According to DFT-PBEsol, the (110) facet of anatase-type ZrO2 (I4_1/amd, No. 141) (7.1 Å film) has an ionization energy of 5.91 eV. According to PBE+D3(BJ), Sn3S2Se4 (Cm, No. 8) has a volume of 24.6 Å³/atom. At the DFT-PBEsol level, the (010) facet of AlGaInP3 (Cm, No. 8) (3.9 Å film) shows an ionization energy of 5.68 eV. According to DFT-PBEsol, the (10-10) surface of VNbC2 (R-3m) (4.4 Å film) (remark: doubtful: it includes the strain energy of another functional's geometry) has a surface energy of 3.84 J/m2. According to HSE06@PBE, the (11-20) facet of ordered In0.5Al0.5P0.5As0.5 (P3m1, No. 156) (4.1 Å film) has a calculated band gap of 2.58 eV. At the PBE+D3(BJ) level, the (10-10) facet of 2H-GaP (16.8 Å film) shows an electron affinity of 3.81 eV. When GaP (cubic, F-43m) is measured, the electron affinity is 4 eV. According to DFT (LDA), WN (P63mc) (remark: doubtful) has a lattice constant c of 6.326 Å, a mean distance to the nearest neighbour of 1.966 Å and a shortest distance between two atoms of 1.966 Å. According to WC, the (110) facet of antifluorite Mg2Si (9.0 Å film) (remark: doubtful: it includes the strain energy of another functional's geometry) has a surface energy of 0.88 J/m2. At the DFT-r2SCAN level, Zr substituting for Hf (3-fold site) in Hf8C5 (R-3m) (3.12% Zr) shows a lattice constant a of 6.547 Å, a lattice constant c of 15.96 Å, a mean distance from the doped site to its 3 nearest neighbours of 2.293 Å and a change in volume per atom of 0.183 %. At the EAM (force field) level, Cu2Co (I4/mmm, No. 139) shows an elastic constant C44 of 84.47 GPa, a Poisson's ratio (Hill average) of 0.308, a longitudinal speed of sound in a polycrystal of 4.793 km/s, a transverse speed of sound in a polycrystal of 2.523 km/s and an elastic Debye temperature of 371.0 K. According to DFT-PBEsol, the Bi_Pt defect in PtPdSTe (Pmm2, No. 25) (25% Bi) has a lattice constant a of 3.780 Å, a lattice constant b of 3.776 Å, a lattice constant c of 6.476 Å, a mean distance from the doped site to its 4 nearest neighbours of 2.836 Å and a change in volume per atom of 4.468 %. At the DFT-HSE06 level, the (100) facet of InScLi2O4 (I-4m2, No. 119) (10.6 Å film) shows a calculated band gap of 3.97 eV. According to DFT-PBEsol, the (11-20) facet of NbTaCP (P-6m2, No. 187) (8.1 Å film) (remark: doubtful: the cells may differ in a second way, such as a distortion that only some of them made, so their differences needn't come from the stated change) has a density of states within about 0.2 eV of the Fermi level of 0.386 states/eV per atom. According to r2SCAN+D3(BJ), Te5Se (C2, No. 5) has an energy of formation of 0.00 eV/atom. According to DFT-PBEsol, a (10-10) film of VP (about 8 Å thick, with Se for the outermost P) has a work function of 4.29 eV. According to DFT (LDA), the Sb_Sn defect in ordered Ge0.5SiSn0.5C (I-4m2, No. 119) (1 in 5) has a substitution energy of 1.38 eV. According to PBEsol+D3, ordered Al0.5Ga0.5P (P-4m2, No. 115) has a highest zone-centre vibration of the computed cell of 442.0 cm⁻¹ and an energy of mixing from GaP and AlP in the F-43m structure of 2.811 meV/atom. At the DFT-PBE level, the N_O defect (next to 1 Cd and 3 Zn) in ordered Cd0.5Zn0.5O (P3m1, No. 156) (25% N) shows a lattice constant a of 3.392 Å, a lattice constant c of 5.788 Å, a mean distance from the doped site to its 4 nearest neighbours of 2.089 Å and a change in volume per atom of -0.990 %. At the DFT-PBEsol level, Cu5Sn2Te7 (C2, No. 5) shows a lattice constant a of 13.47 Å, a lattice constant b of 6.019 Å, a lattice constant c of 9.521 Å and a β of the conventional cell of 98.07 °. Measurements on Cu5Sn2Te7 (C2) find a = 13.544, b = 6.044, c = 9.577 Å (powder X-ray diffraction, on the paper's own axes). According to PBEsol+D3(BJ), the Sn_Ga defect in ordered In0.75Ga0.25Se0.75S0.25 (P3m1, No. 156) (under -1.6% of biaxial strain in the (0001) plane (on the ordered crystal's own axes), 1 in 4) (remark: doubtful: the moment doesn't fit the electron count, so bands are partly filled on this k-mesh) has a net spin moment of the cell of 0.555 μB and a largest spin moment on one atom of 0.115 μB. At the DFT-PBE level, ordered Sc0.25In0.25Ga0.5N (Pm, No. 6) shows a volume of 13.4 Å³/atom. At the DFT-PBE level, a sheet of GeSe2 (P-3m1, No. 164) (2 layers) shows a work function of 5.56 eV. At the HSE06@PBE level, the (110) facet of alpha-cristobalite GaPO4 (4.8 Å film) shows an ionization energy of 9.67 eV. At the DFT-PBE level, ScInAlGaN4 (Pm) shows an energy of formation of -0.78 eV/atom.